[HSE06] cubic perovskite RbGeI3: computed direct band gap = 0.77 eV
[HSE06] alpha-GeSe (space group Pnma, #62): computed direct band gap = 0.33 eV; vs experimental value: smallest direct gap 1.15 eV (single crystal, room-temperature absorption)
[HSE06] monoclinic AlNbO4: computed direct band gap = 5.37 eV
[HSE06] Ag2SrSiSe4 (space group I-42m, #121): computed direct band gap = 1.77 eV, mass per unit volume = 5.30 g/cm³, E_hull (compound itself excluded from the hull) = -20 meV per atom
[r2SCAN] NaLaNb4O12 (space group I4/mmm, #139): computed direct band gap = 2.00 eV
[HSEsol] BaPbHfO4 (space group Pnma, #62): computed direct band gap = 3.94 eV, computed band gap with SOC = 3.40 eV, mass per unit volume = 8.79 g/cm³, E_hull (compound itself excluded from the hull) = 127 meV per atom
[PBE] HgSi3Te6 (space group P-1, #2), non-spin-polarized: computed direct band gap = 1.50 eV
[HSE06] Tl3SbS4 (space group I-43m): computed direct band gap = 2.01 eV
[r²SCAN+rVV10] AuGaSe2 (space group Ibam, #72): computed direct band gap = 0.54 eV
[r²SCAN+rVV10] SnSb2Te4 (space group R-3m): computed direct band gap = 0.34 eV
[r2SCAN] Rb3MnH5 (space group I4/mcm, #140): computed direct band gap = 2.82 eV
[HSE06] In2SeS (space group R3m, #160): computed direct band gap = 1.48 eV
[HSE06] matlockite-type BaBrF (space group P4/nmm, #129): computed direct band gap = 6.07 eV; vs experimental value: optical gap 7.6 eV (excitation spectrum threshold)
[HSE06] K3LuBr6 (space group P2_1/c, #14): computed direct band gap = 5.88 eV
[HSE06] CsKPt3Se4 (space group Fdd2, #43): computed direct band gap = 2.29 eV
[HSE06] Na2SeI6 (space group R-3): computed direct band gap = 2.40 eV
[HSE06] Cu2Se (space group P4_32_12, #96): computed direct band gap = 1.28 eV, mass per unit volume = 6.71 g/cm³, E_hull (compound itself excluded from the hull) = -10 meV per atom; vs experimental value: Cu2Se (fluorite, Fm-3m): band gap 1.2 eV (300 K, direct, uncertain); Cu2Se (phase not stated): density 6.8 g/cm³
[r²SCANh] LaTiN2F (space group Imm2, #44): computed direct band gap = 2.20 eV, mass per unit volume = 5.95 g/cm³
[HSE06] AgBeAsO4 (space group R-3m, #166): computed direct band gap = 4.13 eV
[r²SCAN+U] Na2TlCrO4 (space group I-42m, #121): computed direct band gap = 0.60 eV
[HSE06] Cu2PtCl4F2 (space group C2/m, #12): computed direct band gap = 2.71 eV
[HSE06] AgAuBr4 (space group I4/mcm, #140): computed direct band gap = 1.49 eV
[HSE06] Ra3Dy4O9 (space group R32) (remark: 4f levels left out): computed direct band gap = 4.33 eV
[r²SCAN0] LuYCl6 (space group C2): computed direct band gap = 7.48 eV, mass per unit volume = 3.16 g/cm³, E_hull (compound itself excluded from the hull) = 0 meV per atom
[HSE06] RbAgCl2 (space group P4/nmm, #129): computed direct band gap = 3.97 eV
[HSE06] KBaBiTeO6 (space group P4/nmm, #129): computed direct band gap = 3.73 eV, mass per unit volume = 6.67 g/cm³, E_hull (compound itself excluded from the hull) = 0 meV per atom
[HSE06] RuSi4P4 (space group C2): computed direct band gap = 1.94 eV
[r²SCANh] Lu3Hf4Nb3O20 (space group P-1, #2): computed direct band gap = 5.08 eV, mass per unit volume = 8.70 g/cm³, E_hull (compound itself excluded from the hull) = 16 meV per atom
[HSE06] BiOF (space group C2/m, #12): computed direct band gap = 4.73 eV, mass per unit volume = 7.77 g/cm³, E_hull (compound itself excluded from the hull) = 14 meV per atom; vs experimental value: BiOF (P4/nmm): band gap 3.64 eV (optical gap); BiOF (zavaritskite, P4/nmm): density 9 g/cm³ (synthetic)
[HSE06] Na2LiVO4 (space group I-42m, #121): computed direct band gap = 5.65 eV
[HSE06] LiSrBi (space group P6_3/mmc, #194): computed direct band gap = 1.23 eV
[HSEsol] Li2CdSiS4 (space group Pmn21): computed direct band gap = 3.89 eV, mass per unit volume = 2.91 g/cm³, E_hull (compound itself excluded from the hull) = -33 meV per atom; vs experimental value: band gap 3.76 eV (orthorhombic), density 2.88 g/cm³ (orthorhombic, X-ray density)